## lanthanum palladium iridium germanide LaPdIrGe2 (I-4m2)
BLYP results
D(E) averaged from about 0.2 eV below to about 0.2 eV above EF: 0.848 states/eV per atom

## VW3CN3 (P3m1)
BLYP results
D(E) averaged from about 0.2 eV below to about 0.2 eV above EF: 0.417 states/eV per atom

## AlGa2NSb2 (Imm2)
LAK results
D(E) averaged from about 0.2 eV below to about 0.2 eV above EF: 0.101 states/eV per atom

## sodium nickel oxide NaNiO2 (P21/c), strained +4.5% in shear between [100] and [010]
vdW-DF-C09 results
D(E) averaged from about 0.2 eV below to about 0.2 eV above EF: 0.221 states/eV per atom
spin polarization ratio near the Fermi energy: 92.25 %
largest local magnetic moment (spin contribution): 0.712 μ_B
measured: unstrained NaNiO2 (monoclinic Jahn-Teller distorted layered structure, C2/m): ordered moment 1 μB (powder, for Ni, neutron diffraction)

## NbW3CN3 (Amm2)
r²SCAN+SOC results
D(E) averaged from about 0.2 eV below to about 0.2 eV above EF: 0.352 states/eV per atom

## NiCu3Ag2 intermetallic (P-3m1), +2% uniaxial strain parallel to [0001]
r²SCAN+SOC results
D(E) averaged from about 0.2 eV below to about 0.2 eV above EF: 0.450 states/eV per atom
E(ε) − E(0): 2.944 meV/atom
applied uniaxial stress (σ > 0 for tension): 3.194 GPa

## BaMn2Bi2 intermetallic (P-3m1)
r²SCAN+SOC results
remark: not the ground state
D(E) averaged from about 0.2 eV below to about 0.2 eV above EF: 0.209 states/eV per atom
largest local magnetic moment (spin contribution): 4.439 μ_B
largest single-atom μ_orb (magnitude): 0.030 μ_B
measured: BaMn2Bi2 (ThCr2Si2-type, I4/mmm): ordered moment 3.83 μB (single crystal, for Mn, 4 K, single-crystal neutron diffraction)

## Zr2GeSi2 (C2/c)
PBEsol results
D(E) averaged from about 0.2 eV below to about 0.2 eV above EF: 0.340 states/eV per atom
GH: 54.04 GPa
E_VRH: 142.5 GPa
VRH Poisson's ratio: 0.319
polycrystalline P-wave velocity: 5.767 km s⁻¹
speed of sound (shear waves, polycrystal): 2.974 km s⁻¹